We ran DFT-HSE06 on Cu2BiScSe4 (Pmm2) and found that its V/N is 26.4 Å^3/atom. We ran DFT-HSE06 on Cd5Sn3 (P4/mmm) and found that its E_f is 0.08 eV atom⁻¹. When Cs2RuF6 (P-3m1) is calculated with DFT-r2SCAN, the V/N is 18.6 Å^3/atom. When Sr2MgAsPO8 (R3m) is calculated with DFT-r2SCAN, the theoretical density is 4.393 g/cm^3, the average nearest-neighbor distance ⟨d_NN⟩ is 1.762 angstrom, the a-axis lattice constant is 5.430 angstrom, the c is 19.25 angstrom and the avg. NN distance at the Mg site (6 neighbors) is 2.391 angstrom. When RhCo5 (P-62m) is calculated with r2SCAN+rVV10, the V/N is 11.2 Å^3/atom. We ran DFT-r2SCAN on Ti3AuIn2 (P4/mmm) and found that its V/N is 18.2 Å^3/atom. When ScRh4Al3 (R-3m) is calculated with DFT-r2SCAN, the bulk elastic modulus is 195 GPa. We ran DFT-r2SCAN on D022 VPt3 (-1% [001] uniaxial strain) and found that its V/N is 14.7 Å^3/atom. In experiments on unstrained VPt3 (I4/mmm), the volume is 14.58 Å³/atom (diffraction). We ran rev-vdW-DF2 on Hf2PdS6 (P-1) (remark: doubtful) and found that its conduction-band effective mass is 0.43 mₑ. When YMoN2 (R-3m) is calculated with DFT-PBEsol, the density of states within about 0.2 eV of the Fermi energy is 0.399 states/eV per atom and the mean Fermi speed is 4.223 10⁵ m/s. When AlTa3C4 (C2/m) (on the lattice of ZrTa3C4) is calculated with DFT-PBEsol, the density of states within about 0.2 eV of the Fermi energy is 0.262 states/eV per atom. When Sc3In2N5 (Immm) is calculated with BLYP (remark: doubtful: it includes the strain energy of another functional's geometry), the E_f is -0.91 eV atom⁻¹. When Pt5Li (P4/mmm) is calculated with DFT-HSE06, the E_f is -0.17 eV atom⁻¹. We ran DFT-PBEsol on PbAg2GeO4 (I222) (external pressure of 12 GPa) and found that its theoretical minimum direct band gap is 1.100 eV. When C7H8Te (P2_1) is calculated with r2SCAN+D3(BJ) (remark: doubtful), the conduction-band effective mass is 1.55 mₑ. We ran DFT-PBEsol on NdAgIn3 (I4mm) and found that its net magnetization is 0.72 μB per atom. We ran DFT-HSE06 on AgTlCoCl4 (I-4) (spins up-up-down) and found that its theoretical energy band gap is 3.83 eV. We ran HSE06+BSE on InGeP (P3m1) (with the lattice vectors of AlGeP) and found that its median optical transition energy E_med is 4.328 eV. When Sn5S2Se2Te (R3m) (+1.6% biaxial (10-10) strain at constant perpendicular cell length) is calculated with revTPSS, the theoretical energy band gap is 0.28 eV. When CdSr2PtO5 (Immm) is calculated with DFT (LDA), the E_f is -1.93 eV atom⁻¹. When C16F8I2 (P2_1/c) (external pressure of 2 GPa) is calculated with rVV10 (remark: doubtful), the conduction-band effective mass is 2.40 mₑ. When W6CoMn2Ni3 (P4mm) is calculated with DFT-PBEsol, the E_f is 0.11 eV atom⁻¹. When CdHg2Zn2S5 (R3m) is calculated with DFT-HSE06, the V/N is 23.4 Å^3/atom. When SrPbMo2O8 (I-4) (+1.6% [001] uniaxial strain) is calculated with RS-DDH, the theoretical minimum direct band gap is 5.351 eV.